{"formula": "ε1-Cu3Ge", "sg": "Pmmn", "xc": "OFR2", "total magnetic moment per atom [μB per atom]": 0.00}
{"formula": "LaIn3", "sg": "Pm-3m", "xc": "MS2", "ρ [g cm⁻³]": 7.65, "electronic density of states at the Fermi level N(E_F) [per eV per atom]": 0.58}
{"formula": "La3Ni2Cu9", "sg": "Immm", "case": "(031) surface, no spin", "xc": "r2SCAN", "surface energy [J/m²]": 1.23}
{"formula": "triclinic Cl10 Pt1 Y6", "sg": "P-1, No. 2", "xc": "r2SCAN+rVV10", "ΔH_f [eV atom⁻¹]": -2.30}
{"formula": "tetragonal Li1 Sn2 Te3", "sg": "P4/mmm, No. 123", "case": "(110) face", "xc": "r2SCAN", "vacuum work function [eV]": 5.00}
{"formula": "Sr12Be17O29", "sg": "F-43m", "xc": "r2SCAN", "volume [A^3/atom]": 13.3}
{"formula": "monoclinic Ag1 Co1 Ni2 O6", "sg": "C2/m, No. 12", "case": "(001) face, no spin", "xc": "r2SCAN+U+rVV10", "surface energy [J/m²]": 0.74}
{"formula": "hexagonal Pt2 Re1", "sg": "P63/mmc, No. 194", "case": "(0001) face", "xc": "r2SCAN", "surface energy [J/m²]": 1.74}
{"formula": "Ni4CdGa3Bi", "sg": "P4/nmm", "case": "(001) surface, no spin", "xc": "PBEsol", "surface energy [J/m²]": 0.31}
{"formula": "cubic Cs2 Pb2 Se3", "sg": "P213, No. 198", "xc": "r2SCAN+rVV10", "ΔH_f [eV atom⁻¹]": -1.01}
{"formula": "tetragonal Ba22 O39 Rb2 Si8", "sg": "P4/m, No. 83", "xc": "r2SCAN", "volume [A^3/atom]": 17.1}
{"formula": "MgIn2S4", "sg": "Fd-3m", "xc": "r2SCAN+rVV10", "K_0 [GPa]": 75}
{"formula": "tetragonal Gd1 O16 Pa1 Zr6", "sg": "I-4m2, No. 119", "xc": "r2SCAN", "volume [A^3/atom]": 11.8}
{"formula": "monoclinic Cu1 K1 Pt1 S3", "sg": "C2/m, No. 12", "xc": "r2SCAN", "ΔH_f [eV atom⁻¹]": -0.67}
{"formula": "triclinic Pt11 Sn12 Te12 Zn1", "sg": "P1, No. 1", "case": "(-111) face, slab: large", "xc": "RPBE", "DFT-RPBE adsorption energy E_ads of O [eV]": 0.04, "RPBE-calculated adsorption energy E_ads for CO [eV]": -0.62, "DFT-RPBE adsorption energy of atomic oxygen minus that of CO [eV]": 0.66}
{"formula": "Sn5Ta4O15", "sg": "P-3m1", "xc": "r2SCAN", "volume [A^3/atom]": 15.3}
{"formula": "trigonal Pt2 Rh1", "sg": "P-3m1, No. 164", "xc": "r2SCAN+rVV10", "remark": "the magnetic order is undecided", "max. atomic moment [μB]": 1.01, "spontaneous magnetization [T]": 0.00, "absolute DOS spin polarization at E_F [%]": 0.00, "magnetic energy difference ΔE = E_other − E_FM (lowest-energy other order) [meV per magnetic atom]": -3}
{"formula": "Pb2Mo3O8", "sg": "R3m", "xc": "r2SCAN", "ΔH_f [eV atom⁻¹]": -1.86}
{"formula": "tetragonal Ac2 O4 Sr1", "sg": "I-42d, No. 122", "xc": "r2SCAN", "volume [A^3/atom]": 16.7}
{"formula": "CsSi", "sg": "I41/a", "xc": "r2SCAN+rVV10", "ΔH_f [eV atom⁻¹]": -0.12}
{"formula": "monoclinic Ba1 Mo2 O5", "sg": "P2/m, No. 10", "xc": "r2SCAN", "volume [A^3/atom]": 12.3}
{"formula": "cubic iron diselenide (FeSe2)", "sg": "Pa-3, No. 205", "experimental value": "FeSe2 (marcasite-type orthorhombic, Pnnm): bulk modulus = 121.6 GPa (single crystal, 300 K, single-crystal X-ray microdiffraction in diamond anvil cell)", "xc": "r2SCAN+rVV10", "K_0 [GPa]": 130}
{"formula": "Ti2AlB6", "sg": "C2/m", "xc": "r2SCAN", "ΔH_f [eV atom⁻¹]": -0.74}
{"formula": "TiNiSi-type MnCoGe", "xc": "r2SCAN", "rigidity modulus [GPa]": 65, "elastic modulus [GPa]": 170}
{"formula": "orthorhombic Pt35 S36 Sn1", "sg": "Pmmm, No. 47", "xc": "r2SCANh", "total magnetic moment per atom [μB per atom]": 0.00}
{"formula": "rhombohedral double perovskite Ba2BiSbO6", "xc": "HSE06", "theoretical direct gap E_g^dir [eV]": 3.98, "theoretical E_g^SOC [eV]": 2.58}
{"formula": "monoclinic Hf6 N12 Sc5", "sg": "C2/m, No. 12", "xc": "r2SCAN, from the elastic constants", "polycrystalline P-wave velocity V_P [km s⁻¹]": 7.20, "polycrystalline shear wave velocity v_s [km s⁻¹]": 4.37, "Debye characteristic temperature from elastic data [K]": 631}
{"formula": "monoclinic As1 S1 Ta8", "sg": "C2/m, No. 12", "xc": "r2SCAN", "rigidity modulus [GPa]": 74, "elastic modulus [GPa]": 194}
{"formula": "tetragonal In8 Mg8 Ni7 Rh8 Ru1", "sg": "I-4m2, No. 119", "xc": "r2SCAN", "total magnetic moment per atom [μB per atom]": 0.00}
{"formula": "tetragonal Nb1 O6 V2", "sg": "P42/mnm, No. 136", "xc": "r2SCAN", "ρ [g cm⁻³]": 5.10, "formation energy with respect to competing phases [meV atom⁻¹]": 8, "energy of cohesion [eV atom⁻¹]": 6.40, "electronic density of states at the Fermi level N(E_F) [per eV per atom]": 0.30}
{"formula": "tetragonal O1 Te2 Ti2", "sg": "I4/mmm, No. 139", "xc": "r2SCAN", "ρ [g cm⁻³]": 5.19, "energy of cohesion [eV atom⁻¹]": 5.02}
{"formula": "orthorhombic Cs1 Ga1 Se3 Yb1", "sg": "Cmcm, No. 63", "case": "(010) face", "xc": "r2SCAN", "surface energy [J/m²]": 0.23}